Calculated properties

Zr2HfO6 (space group I4/mmm, no. 139); GGA-PBEsol; cell volume per atom 10.7 A^3/atom
Sn2CdZnO6 (space group Cm, no. 8), [001] axis strained uniaxially by -1.5%; GGA-PBE; lattice parameter a 11.67 Å; lattice parameter b 3.279 Å; unit-cell parameter c 7.712 Å; density 6.062 g cm⁻³; mean nearest-neighbour distance 2.053 Å; shortest Cd nearest-neighbour distance 2.131 Å
Ga3YN4 (space group Cmmm, no. 65); GGA-PBE (remark: without LO-TO splitting); highest-frequency Γ mode without LO–TO splitting 649 cm-1
SnGe3SSe3 (space group Pmm2, no. 25), [001] axis strained uniaxially by -1.5%; GGA-PBEsol; lattice parameter a 3.958 Å; lattice parameter b 5.635 Å; unit-cell parameter c 7.944 Å; density 5.676 g cm⁻³; mean nearest-neighbour distance 2.683 Å; shortest Se nearest-neighbour distance 2.648 Å
C54 titanium disilicide (space group Fddd, no. 70); PET-MAD-S 1.6 (machine-learned potential); cell volume per atom 13.9 A^3/atom; vs lab value: volume = 14.14 Å³/atom (diffraction)
cubic VSrO3, under biaxial strain of -1.5% in the (110) plane, other dimensions fixed; GGA-PBE (remark: doubtful); degree of spin polarisation around EF 13.85 %; largest on-site spin moment 0.298 μ_B; E_strain 7.632 meV atom⁻¹
NiO (space group Fm-3m); LDA (VWN) (remark: not the ground state); density of states N(E) averaged over approximately EF ± 0.2 eV 0.955 states/eV per atom; Fermi-surface average of vF 4.115 10⁵ m/s; largest on-site spin moment 0.000 μ_B; vs lab value: ordered moment = 2 μB (for Ni, bulk)
MnBaPAs (space group I4/mmm, no. 139); TPSS; magnetization M 0.00 μ_B/atom
Sb10Te3 (space group R-3m, no. 166); GGA-PBE; calculated E_gap 0.00 eV
rhombohedral lanthanum aluminate (space group R-3c, no. 167); PBE0@PBE; calculated direct band gap 6.761 eV; vs lab value: band gap = 5.6 eV (single crystal, optical measurement)
SiO2 (space group P213); PBE0; calculated E_gap 8.22 eV; vs lab value: SiO2 (phase not stated): band gap = 9.0 eV (indirect)
BiSrO2F, isolated sheet; LDA (remark: doubtful: it includes the strain energy of another functional's geometry); heat of formation -2.52 eV per atom